DFT results

| Compound | Symmetry | System | Method | Remark | Result | measured |
|---|---|---|---|---|---|---|
| Ba4OTe3 | Pm-3m | - | PBEsol | doubtful | mean electronic relative permittivity 6.235; long-wavelength refractive index (mean over directions) 2.497 | - |
| Cd6S3Se2Te | P3m1 | - | MACE-MPA-0 (machine-learned potential) | - | lowest optical phonon at the zone centre (negative if imaginary) 21.26 cm⁻¹ | - |
| SrCaO2 | P4/mmm | at 6 GPa | HSE06 | - | calculated band gap 4.90 eV | - |
| Cu2GeS3 | Cmc2_1 | - | PBEsol | - | energy of formation -0.37 eV per atom | Cu2GeS3 (Cc): formation enthalpy = -213.7 kJ/mol, or -0.3691 eV/atom (298 K, EMF) |
| Rb4ClBr3 | Pm-3m | -1.2% uniaxial strain along [110] | PBEsol+D3(BJ) | - | energy relative to the unstrained cell 0.209 meV/atom; uniaxial stress, positive in tension -0.151 GPa | - |
| GeIn2N4Sn | I-42m | - | PBEsol | doubtful: the cell is unstable against strain in DFT | elastic constant C11 177.4 GPa; elastic constant C12 105.3 GPa; elastic constant C13 110.6 GPa; elastic constant C33 150.6 GPa; elastic constant C44 -12.66 GPa | - |
| 2H-S2W | - | under 6 GPa | rev-vdW-DF2 | - | volume 16.5 Å³ per atom | S2W (P63/mmc) at ambient pressure: volume = 17.68 Å³/atom (diffraction) |
| BeMgSe4Zn2 | R3m | - | r2SCAN | without LO-TO splitting | top optical phonon 528 cm⁻¹ | - |
| alpha-O5V2 | - | +1% (001) biaxial strain, out-of-plane dimension fixed | r2SCAN | - | calculated band gap 2.14 eV | unstrained O5V2 (Pmmn): band gap = 2.24 eV (single crystal, semiconducting state) |
| Ca2PSiSn2 | P4mm | - | HSE06 | - | calculated band gap 0.00 eV | - |
| AlCo2Si2 | P-3m1 | biaxial ε∥ = +1%, (0001) plane | HSE06 | - | calculated band gap 0.00 eV | - |
| PtTeSe | P2/m | - | BEEF-vdW | - | calculated band gap 0.00 eV | - |
| trigonal Se | P3121 | +2.25% shear strain between [0001] and [1-100] | r2SCAN+D3(BJ) | - | energy relative to the unstrained cell 0.957 meV/atom; shear stress 0.508 GPa | - |
| V4Mo | R-3m | at 16 GPa | r2SCAN | - | change in volume -6.598 % | - |
| VSn | P6/mmm | - | vdW-DF3-opt2 | - | calculated band gap 0.00 eV | - |
| AlO3Sc | P2_1/m | - | r2SCAN | - | calculated smallest direct gap 5.021 eV | - |
| HLiSe | Ama2 | - | r2SCAN+D4 | - | static permittivity 5.0 | - |
| AlBaMgPt2 | I-4m2 | - | PET-MAD-S 1.6 (machine-learned potential) | - | bulk modulus 73 GPa | - |
| CuNi2Ru | P-6m2 | biaxial ε∥ = +0.5%, (11-20) plane | PBEsol | - | density of states within about 0.2 eV of the Fermi level 1.077 states/eV per atom; mean Fermi velocity 3.188 10⁵ m/s; energy relative to the unstrained cell 0.758 meV/atom; mean in-plane stress, positive in tension 2.005 GPa | - |
| Fr2H6K3Rb | Cm | - | HSE06 | - | calculated smallest direct gap 3.305 eV | - |
| BrPZn2 | P-4m2 | - | r2SCAN | - | calculated smallest direct gap 2.312 eV | - |
| H4La4S2SeTe | C2/m | biaxial ε∥ = -1.5%, (010) plane | HSE06 | - | calculated smallest direct gap 2.802 eV | - |
| BeZn4S4Te | R3m | - | optB86b-vdW | - | calculated band gap 0.18 eV | - |
| Cr2Mn3Al | P4/mmm | at 10 GPa | PET-OMat-S (machine-learned potential) | - | volume 11.0 Å³ per atom | - |
| ClITl2 | Amm2 | +1% (001) biaxial strain, out-of-plane dimension fixed | rVV10 | - | mean distance to the nearest neighbour 3.162 Å; shortest distance from Tl to its first shell of neighbours 2.995 Å; longest distance from Tl to its first shell of neighbours 3.856 Å | - |
| AgZn3 | Cmmm | in the Cd3Ag lattice | r2SCAN | - | calculated band gap 0.00 eV | unstrained Ag0.25Zn0.75 (alloy, P63/mmc): band gap = 0 eV (a metal, no gap) |
| K3P2SbSr3 | P-62m | - | PET-OMAD-S (machine-learned potential) | - | energy of formation -0.58 eV per atom | - |
| AgCd | R-3m | - | r2SCAN+D3(BJ)-ATM+SOC | - | density of states within about 0.2 eV of the Fermi level 0.269 states/eV per atom | - |
| BiI6InRb2 | R-3 | biaxial ε∥ = -3.6%, (11-20) plane | PET-MAD-S 1.6 (machine-learned potential) | - | energy relative to the unstrained cell 3.427 meV/atom; mean in-plane stress, positive in tension -0.654 GPa | - |
| AgHS | Aem2 | biaxial ε∥ = +0.75%, (100) plane | GW (G₀W₀@PBEsol) | - | calculated band gap 3.14 eV | - |
| Br4Cl2CsLiSn | C2 | biaxial ε∥ = -3%, (001) plane | HSE06 | - | lowest optical phonon at the zone centre (negative if imaginary) 27.77 cm⁻¹ | - |
| AlInSi2 | P4/mmm | - | r2SCAN | - | energy of formation 0.42 eV per atom | - |